Computed values

crystal  space group  system  method  remark  result  experimental value
aluminate sodalite Al₆Cd₄O₁₂Te  -  -  r²SCAN  -  net magnetic moment μ 0.00 μB/atom  -
Al₂Mg₄La (221) surface  P4₂/mnm, #136  -  r²SCAN  -  E_surf 0.84 J/m^2  -
Ga₄GeSb₂Te (102) surface  I4̄2m, #121  -  the study of adsorption in HSE06+D4 (starting from r2SCAN's structures)  at this coverage  HSE06+D4 adsorption energy of hydrogen 0.10 eV  -
ReAl₈Be₇Si₈N₂₄  P1, #1  -  HSE  -  calculated bandgap energy 1.78 eV  -
SbAs₃Se₆  P2₁/m, #11  -  r2SCAN+rVV10  -  bulk modulus B 27 GPa  -
SrSeO4  I41/a  -  r²SCAN  -  volume 13.9 Å3/atom  SrSeO4 (P21/c): volume = 14.52 Å³/atom (diffraction)
Cu2ZnGeTe2S2  C2  -  the study of doping limits (r2SCAN+rVV10, against HSE06's band edges)  -  n-type Fermi-level limit below E_C 0.72 eV; p-type dopability limit above the valence band edge -0.11 eV; min(n-type doping limit below CBM, p-type doping limit above VBM) -0.11 eV  -
Rb2Zn3GeP4  C222  -  HSE  -  calculated minimum direct band gap 0.83 eV; calculated band gap in the presence of spin-orbit coupling 0.82 eV  -
Mg₁₅CuSi₈O₃₂  C2/m, #12  -  r2SCAN0  -  volume 9.2 Å3/atom  -
Pd₄BaP₂  P4₂/mnm, #136  -  r²SCAN  -  modulus of rigidity 32 GPa; E-modulus 88 GPa  -
Al₈Mn₄U  I4/mmm, #139  -  r²SCAN  -  average energy of a set of vacancies 1.92 eV  -
PrGaO3  Pnma  (121) surface  r²SCAN  4f levels left out  ionization potential 6.56 eV  -
Ta₁₆MgBa₇O₄₈  Cm, #8  -  B3LYP  -  volume 15.9 Å3/atom  -
trisodium vanadate  Pmn2₁, #31  -  an optimally tuned hybrid  -  calculated bandgap energy 7.27 eV  -
nickel(II) arsenate  Cmce, #64  -  r2SCAN+U  -  stabilisation of the most favourable collinear or non-collinear magnetic structure with respect to FM 6 meV per magnetic atom  -
TaSc₄N₅ (101̄2) surface  P6₃/mmc, #194  -  r2SCAN+rVV10  -  work function 3.44 eV  -
CrAu₈Cs₈I₁₅Br₈  P1, #1  -  r2SCAN+rVV10  the magnetic order is undecided  net magnetic moment μ 0.11 μB/atom  -
PtNi₇Si₈ (11̄0) surface  P1̄, #2  spin polarization neglected  r²SCAN  -  work function 4.52 eV  -
Ga₈Cd₁₅Ag₈GeS₃₂  P1, #1  -  r2SCANh  -  calculated bandgap energy 1.72 eV  -
SrB2S4  P21/c  -  r2SCAN+rVV10  -  ΔE_f -1.12 eV atom⁻¹  -
IrCa₂K₂O₆  C2/m, #12  -  r²SCAN  -  ΔE_f -1.99 eV atom⁻¹  -
Ta₅Se₂  I4/mmm, #139  -  rev-vdW-DF2  -  ρ_calc 13.42 g/cm^3; energy above the lowest-energy combination of other phases 3 meV/atom; density of states at the Fermi level 0.64 per eV per atom  -
NiScB₂ (111) surface  Pnma, #62  slab: large  RPBE  -  E_ads(S) from RPBE -2.653 eV  -
Mg₂PO₄Cl  Pna2₁, #33  -  HSE  -  calculated minimum direct band gap 6.98 eV  -